DFT results

Calculations on rhombohedral boron nitride with HSE06 hybrid DFT yield a computed largest gap near E$_{F}$ of 5.419 eV and a computed E$_{LUMO}$ − E$_{HOMO}$ of 5.419 eV. As measured, BN (R3m) has an optical gap of 5.95 eV (3-layer polytype, 8 K, micro-photoluminescence).
Calculations on Po-site Bi (BiPo) in La$_{2}$S$_{2}$Po (space group #164) (16.7% Bi) with B3LYP (remark: doubtful: a hybrid seldom loses a moment, so this one has probably kept a false state from its start) yield a computed largest gap near E$_{F}$ of 1.731 eV, a computed E$_{LUMO}$ − E$_{HOMO}$ of 0.000 eV, a total spin magnetic moment of the cell of 0.000 Bohr magnetons and a largest on-site spin moment of 0.000 Bohr magnetons.
With DFT-LDA, we obtain for Cd-site Te (TeCd) in greenockite (cadmium sulfide) (1 in 24) (remark: doubtful) a computed largest gap near E$_{F}$ of 0.817 eV. In experiments on undoped CdS (hexagonal (wurtzite), P63mc), the band gap is 2.44 eV (powder, UV-Vis diffuse reflectance).
Calculations on RbAuS2O8 (space group P-1) with r2SCAN50 yield a computed largest gap near E$_{F}$ of 7.056 eV and a computed E$_{LUMO}$ − E$_{HOMO}$ of 7.056 eV.
With r2SCAN+SOC, we obtain for MgZn$_{3}$SSe$_{3}$ (space group #8) a computed largest gap near E$_{F}$ of 2.181 eV and a computed E$_{LUMO}$ − E$_{HOMO}$ of 2.181 eV.
With B3LYP, we obtain for NaAuPbSe$_{2}$ (space group #2) a computed largest gap near E$_{F}$ of 1.885 eV and a computed E$_{LUMO}$ − E$_{HOMO}$ of 1.885 eV.
With GW (G0W0@r2SCAN), we obtain for Br-site Cl (ClBr) in silver tetrabromomercurate (Ag$_{2}$HgBr$_{4}$) (space group #121) (1 in 20) a computed largest gap near E$_{F}$ of 2.829 eV and a computed E$_{LUMO}$ − E$_{HOMO}$ of 2.829 eV.
With DD-RSH-CAM, we obtain for O-site N (NO) (next to 2 La, 1 Lu and 1 Y) in La$_{3}$Y$_{2}$LuO$_{9}$ (space group #156) (11.1% N) a computed largest gap near E$_{F}$ of 4.249 eV, a computed E$_{LUMO}$ − E$_{HOMO}$ of 4.249 eV, a total spin magnetic moment of the cell of 1 Bohr magnetons and a largest on-site spin moment of 0.797 Bohr magnetons.